| Formula | Symmetry | Case | Functional | Remark | Result | experimental value |
|---|---|---|---|---|---|---|
| cobalt telluride (CoTe2) | No. 58 | - | PBEsol | - | Debye temperature from elastic constants 295.4 K | Debye temperature = 273.1 K (orthorhombic marcasite, single crystal, calorimetric, heat capacity) |
| Mg-Hf-Ti compound Mg2Hf2Ti | No. 139 | - | HSE06 | - | formation energy from the elements 0.03 eV per atom | - |
| Au-Pb compound AuPb | No. 11 | - | HSE06 | - | calculated E_gap 0.00 eV | - |
| VPbO2 | R-3m | - | PBEsol+SOC | - | calculated E_gap 0.00 eV | - |
| WSnO4 | Pnna | +1% biaxial strain in the (001) plane | HSE06 | doubtful: two programs disagree under PBEsol | calculated E_gap 2.46 eV | unstrained WSnO4 (α, orthorhombic, Pnna): band gap = 1.7 eV |
| HfRhNiSn | F-43m | - | HSE06 | - | mean atomic volume 16.0 Å³ per atom | - |
| AgAlSeTe | I212121 | - | PET-OMAD-S (machine-learned potential) | - | Hill-averaged shear modulus GH 15.46 GPa; VRH-averaged elastic modulus E 42.11 GPa; VRH Poisson's ratio 0.362; longitudinal sound speed in the polycrystalline material 3.685 km s⁻¹; transverse acoustic velocity vT in polycrystalline form 1.714 km s⁻¹; Debye temperature from elastic constants 191.7 K | - |
| Nb-Ir-Pt compound Nb2IrPt5 | No. 139 | -3% uniaxial strain along [100], other dimensions held | r²SCAN | - | electronic density of states near the Fermi level (within about 0.2 eV) 0.874 states/eV per atom; energy relative to the unstrained structure 22.08 meV/atom; tension-positive uniaxial stress -16.09 GPa | - |
| MgZn6Se6Te | R3m | - | PET-OMat-S+D3(BJ) (machine-learned potential) | without LO-TO splitting | ω_max(Γ) 343 cm-1 | - |
| GeSi2 | No. 119 | -2% biaxial strain in the (001) plane | r²SCAN | - | out-of-plane strain ε⊥ for the (001) orientation 1.441 % | - |
| hafnium lead silicide (Hf10PbSi) | No. 12 | on the lattice of Ti10PbSi | r²SCAN | - | frequency of the lowest Γ-point optical mode (negative values denote imaginary frequencies) 36.18 cm-1 | - |
| chalcopyrite CuGaTe2 | - | - | MACE-MPA-0+D3(BJ) (machine-learned potential) | without LO-TO splitting | ω_max(Γ) 206 cm-1 | - |